Simulation summary

DFT (PBEsol) gives V_Br^0 in vacancy-ordered double perovskite cesium hexabromoplatinate(IV) (36-atom simulation cell) (remark: doubtful) a calculated widest DOS gap near the Fermi level EF of 0.365 eV. Experiment gives undoped Cs2PtBr6 (Fm-3m) an optical gap of 1.88 eV (powder).